DFT results

When TaB2 (P6/mmm) is measured, the bulk modulus is 336.3 GPa (AlB2-type hexagonal, powder, equation of state from high-pressure X-ray diffraction).
Task: estimate the PET-OMAD-S (machine-learned potential) result for AlB2-type TaB2 [P6/mmm].
Answer: incompressibility 268 GPa

Task: estimate the MACE-MPA-0 (machine-learned potential) result for PtRhIn4 [Pmmn] (superlattice period 2 + 2).
Answer: incompressibility 79 GPa

Task: estimate the r²SCAN result for FeCo2Ir2ZnGa2 [P4/mmm] (2 + 2 superlattice).
Answer: incompressibility 209 GPa

Q: What does PET-MAD-S 1.6 (machine-learned potential) give for Ti4ZnRh [P4/mmm] (superlattice period 1 + 1)?
A: The incompressibility is 123 GPa.

Q: What does SevenNet-0 (machine-learned potential) give for Ti3SnN [Cmcm]?
A: The incompressibility is 137 GPa.

Q: What does PET-OMat-S (machine-learned potential) give for ordered CoAlSi0.5Ge0.5 [P4mm] (superlattice period 1 + 1)?
A: The incompressibility is 135 GPa.

Q: What does MACE-MPA-0 (machine-learned potential) give for Pd2NiPtSi2 [P2_1/m] (superlattice period 2 + 2)?
A: The incompressibility is 176 GPa.

Q: What does rVV10 give for ordered Ta0.5Nb0.5Te2 [P3m1] (superlattice period 2 + 2)?
A: The incompressibility is 39 GPa.

Q: What does MACE-MPA-0 (machine-learned potential) give for K6OS2 [P-3m1]?
A: The incompressibility is 22 GPa.

Q: What does r²SCAN give for MgNbFeCo [P4/mmm] (superlattice period 2 + 2)?
A: The incompressibility is 178 GPa.

Q: What does PBEsol give for ZrAuGa [P63/mmc]?
A: The incompressibility is 140 GPa.

Q: What does SevenNet-l3i5 (machine-learned potential) give for CrFeNi8 [P4/m] (superlattice period 1 + 1)?
A: The incompressibility is 198 GPa.

Q: What does PET-MAD-S 1.6 (machine-learned potential) give for ordered PtGeTe0.5Se0.5 [P2_1] (superlattice period 2 + 2)?
A: The incompressibility is 121 GPa.

Q: What does HSE06 give for ZrTaC2 [R-3m] (1 + 1 superlattice)?
A: The incompressibility is 294 GPa.

Q: What does PET-OMAD-S (machine-learned potential) give for Y2C3N6 [C2/m]?
A: The incompressibility is 105 GPa.

Task: estimate the MACE-MPA-0+D3(BJ) (machine-learned potential) result for ordered MgSn0.5Ge0.5O3 [Amm2] (superlattice period 2 + 2).
Answer: incompressibility 157 GPa